Computed values

Calculations on K4CrS4 in P42/nmc with hybrid DFT (HSE06) yield a theoretical VBM–CBM gap of 2.19 eV.
Calculations on Ag<sub>2</sub>RuO<sub>4</sub> in Pnma, no. 62 with hybrid DFT (HSE06) yield a theoretical VBM–CBM gap of 1.75 eV.
As measured, ZrO2 (phase not stated) has a band gap of 5.83 eV. With GW (G0W0 from r²SCAN), we obtain for ferroelectric orthorhombic ZrO<sub>2</sub> a theoretical VBM–CBM gap of 5.82 eV.
In experiments on Mg3As2 (cubic, Ia-3), the band gap is 2.6 eV. With hybrid DFT (HSE06), we obtain for Mg3As2 in R-3c a theoretical VBM–CBM gap of 1.52 eV.
With hybrid DFT (HSE06), we obtain for Ba<sub>2</sub>As<sub>2</sub>TeO<sub>9</sub> in P-1, no. 2 a theoretical VBM–CBM gap of 5.14 eV.
Calculations on Ag<sub>2</sub>PbSiF<sub>8</sub> in P2/m, no. 10 with DFT (r2SCAN) yield a theoretical VBM–CBM gap of 2.38 eV.
With hybrid DFT (HSE06), we obtain for TaHS in P-3m1, no. 164 a theoretical VBM–CBM gap of 0.00 eV.
With hybrid DFT (HSE06), we obtain for Rb2BaSrCl6 in P21/c a theoretical VBM–CBM gap of 6.69 eV.
Calculations on Na<sub>2</sub>HfReO<sub>6</sub> in I4/m, no. 87 with hybrid DFT (HSE06) yield a theoretical VBM–CBM gap of 0.00 eV.
In experiments on SrAlGe (P-6m2), the band gap is 0 eV (a metal, no gap). With DFT (r2SCAN), we obtain for SrAlGe in P-6m2, no. 187 a theoretical VBM–CBM gap of 0.00 eV.
Calculations on RhGa4Al in I4/mcm with DFT (r2SCAN) yield a theoretical VBM–CBM gap of 0.00 eV.
With hybrid DFT (HSE06), we obtain for HfTi<sub>2</sub>Ni<sub>2</sub>Pd<sub>2</sub>As<sub>4</sub> in Pm, no. 6 a theoretical VBM–CBM gap of 0.00 eV.
With hybrid DFT (HSE06), we obtain for strontium ye'elimite (Sr<sub>4</sub>Al<sub>6</sub>O<sub>12</sub>(SO<sub>4</sub>)) in I-43m, no. 217 a theoretical VBM–CBM gap of 6.13 eV.
With hybrid DFT (HSE06), we obtain for Cu<sub>2</sub>NiTeO<sub>6</sub> in I2<sub>1</sub>2<sub>1</sub>2<sub>1</sub>, no. 24 a theoretical VBM–CBM gap of 3.04 eV.
With r²SCAN+rVV10, we obtain for K2CuAuBr6 in I4/mmm a theoretical VBM–CBM gap of 0.21 eV.
Calculations on Li<sub>4</sub>CoHfO<sub>6</sub> in C2, no. 5 with r²SCAN+U yield a theoretical VBM–CBM gap of 1.93 eV.